Simulation summary

According to PBEsol, TaSi5C6 [P3m1] has a volume of 11.0 Å³ per atom.
According to WC, La3BiAl2O9 [P4/mmm] has a calculated band gap of 0.00 eV.
According to PBE, CdZn₃O₄ [Cm, no. 8] has a calculated smallest direct gap of 0.319 eV. When CdZn3O4 (alloy, P63mc) is measured, the band gap is 2.46 eV (film, near-band-edge luminescence).
At the PBEsol level, Li2MnF6 [P-3m1] (+1% biaxial strain in the (0001) plane) shows a strain normal to the (0001) plane of -0.577 %.
At the PBE level, RuRhCo₂ [C2/m, no. 12] (under biaxial strain of +2% in the (100) plane) shows a density of states within about 0.2 eV of the Fermi level of 1.582 states/eV per atom, a mean Fermi velocity of 2.841 10⁵ m/s, a spin polarisation near the Fermi level of -16.36 %, a largest spin moment on one atom of 1.483 μB, an energy relative to the unstrained cell of 14.43 meV/atom and a mean in-plane stress, positive in tension of 8.966 GPa.
According to LDA, HgZnSeTe [R3m] (-2% biaxial strain in the (10-10) plane) (remark: without LO-TO splitting) has a highest zone-center phonon frequency of 192 cm⁻¹.
At the PBE level, Zn₂As₂O₇ [C2/m, no. 12] shows a lattice constant a of 6.776 Å, a lattice constant b of 8.612 Å, a lattice constant c of 4.875 Å, a density of 4.740 g/cm³, a mean distance to the nearest neighbour of 1.775 Å and a β of the conventional cell of 104.8 °.
At the MACE-MPA-0 (machine-learned potential) level, Mg₂TiGeO₆ [R3, no. 146] (remark: without LO-TO splitting) shows a highest zone-center phonon frequency of 684 cm⁻¹.
According to PBEsol, a sheet of CuO (remark: doubtful) has a density of states within about 0.2 eV of the Fermi level of 0.656 states/eV per atom.
At the PBE+D3(BJ) level, Si2N2O [Cmc21] (+1% biaxial strain in the (100) plane) shows a volume of 12.0 Å³ per atom. In the lab, unstrained Si2N2O (Cmc21) shows a volume of 11.81 Å³/atom (diffraction).
According to MACE-MPA-0 (machine-learned potential), HfZrO₄ [P2₁, no. 4] (biaxially strained by +3% in the (010) plane, cell otherwise fixed) has an energy relative to the unstrained cell of 25.13 meV/atom and a mean in-plane stress, positive in tension of 7.266 GPa.
At the SevenNet-0 (machine-learned potential) level, Cu2TlSe2O10 [C2/m] (-3% biaxial strain in the (001) plane) (remark: doubtful: it relaxed to a cell whose proportions differ from the given one's by over 8%) shows a volume of 16.7 Å³ per atom.
According to MACE-MPA-0+D3(BJ) (machine-learned potential), WMo₃Se₃S₃Te₂ [Pm, no. 6] (biaxially strained by +4.5% in the (001) plane, cell otherwise fixed) has an energy relative to the unstrained cell of 49.66 meV/atom and a mean in-plane stress, positive in tension of 7.871 GPa.
At the GFN1-xTB (tight binding) level, ZrSi4C5 [P3m1] shows a volume of 12.4 Å³ per atom.
At the PBE level, WTiV₂O₈ [P2/m, no. 10] (uniaxial strain ε = -3% along [001]) shows a longest distance from W to its first shell of neighbours of 2.015 Å and a mean transverse strain of 1.076 %.
According to WC, Sn₃SSeTe [P3m1, no. 156] (constrained to the Pb₃SSeTe lattice) has a calculated smallest direct gap of 0.388 eV.
According to PBEsol, GdYSi₄ [I4̄m2, no. 119] ([001]–[100] shear strain: +1.12%) has a net magnetic moment of 1.13 μB per atom.
At the rev-vdW-DF2 level, rock-salt YN shows a volume of 14.7 Å³ per atom. Experimentally, it has a volume of 14.50 Å³/atom (diffraction).
According to r2SCAN, Ta₃Nb₂C₅ [C2/m, no. 12] (uniaxial strain ε = +2% along [010]) has a volume of 11.3 Å³ per atom.
According to PBEsol, InAlSb2 [R3m] has a density of 5.018 g/cm³, a mean distance to the nearest neighbour of 2.707 Å, a lattice constant a of 4.484 Å, a lattice constant c of 21.97 Å and a shortest distance from In to another atom of 2.783 Å.
At the vdW-DF-cx level, SnPtSe₄ [P3̄m1, no. 164] (under biaxial strain of -0.75% in the (0001) plane) shows a calculated band gap of 0.00 eV.
According to PBEsol, Pb₂HfTiO₆ [P4mm, no. 99] (under biaxial strain of +1% in the (001) plane) has a strain normal to the (001) plane of -1.107 %.
According to PBEsol, HfV₃N₄ [P4/mmm, no. 123] (constrained to the HfTi₃N₄ lattice) has a mean distance to the nearest neighbour of 2.046 Å and a mean distance from the V site to its 6 nearest neighbours of 2.146 Å.
According to PBE+D3, BiSb₃Te₆ [R3m, no. 160] (uniaxial [11̄00] strain of -3.6%, laterally clamped) has an energy relative to the unstrained cell of 11.15 meV/atom and a uniaxial stress, positive in tension of -3.062 GPa.